First-principles data

r2SCAN meta-GGA run on BaSrMg₄As₄ in C2/m finished: vL (polycrystal) = 5.070 km/s, S-wave velocity of the polycrystalline material = 3.100 km/s, Debye temperature derived from elastic moduli = 343.9 K
AM05 run on LiIO3 in P63, at 5 GPa finished: calculated bandgap energy = 2.2 eV; vs lab value: LiIO3 (P63) at ambient pressure: band gap = 4.37 eV (room-temperature experimental gap)